Simulation summary

[r2SCAN meta-GGA] strontium disulfide (SrS2) (I4/mcm, #140), external pressure of 1.5 GPa (remark: without LO-TO splitting): highest-frequency Γ mode without LO–TO splitting = 495 cm^-1 [observed: SrS2 (C2/c): highest zone-centre phonon = 474 cm⁻¹ (nanostructure, Raman)]
[GGA-PBEsol] InB3Sb4 (Cm): mean atomic volume = 21 Å³/atom
[r2SCAN meta-GGA] YBiO4 (C2/c, #15): wavenumber of the lowest-lying optical phonon at the Brillouin zone centre (negative if imaginary) = 96.52 cm^-1, κ_l,avg (300 K) = 3.999 W/m·K, isotropic average of the lattice thermal conductivity tensor at 300 K in the absence of isotopic disorder = 4.001 W/m·K
[optB86b-vdW] AlB2 (P6/mmm): ρ × λ parallel to the c axis = 6.793 10⁻¹⁶ Ω m²
[HSE06+D3(BJ)] Lu2CCl2 (R-3m), at 1.5 GPa: mean atomic volume = 19 Å³/atom
[SCAN+rVV10] Fr2CuAgTiS4 (C222), +2% uniaxial strain along [010]: strain energy per atom = 1.214 meV/atom, uniaxial stress σ (positive in tension) = 0.825 GPa
[HSE06 hybrid DFT] Cu3Al (R-3m, #166): calculated band gap = 0.0 eV
[GGA-PBEsol] Li2BrClF8 (P-4, #81): E_f = -1.6 eV/atom
[r2SCAN meta-GGA] KNaLiVSe4 (I-4, #82): calculated band gap = 1.2 eV
[r2SCAN meta-GGA] Ta3AlC2 (P63/mmc), at 8 GPa: density of states within about 0.4 eV of the Fermi energy = 0.153 states/eV per atom
[GGA-PBEsol] Ta3W5 (Cmmm, #65): density of states within about 0.2 eV of the Fermi energy = 0.467 states/eV per atom, modulus of rigidity (Hill average) = 112.2 GPa, VRH Young's modulus = 296.8 GPa, ν (Hill average) = 0.323, longitudinal wave velocity of the polycrystalline aggregate = 4.796 km/s, transverse acoustic velocity v_T in polycrystalline form = 2.453 km/s
[vdW-DF-C09] ordered AlP0.4Sb0.6 (C2, #5): E_f = -0.3 eV/atom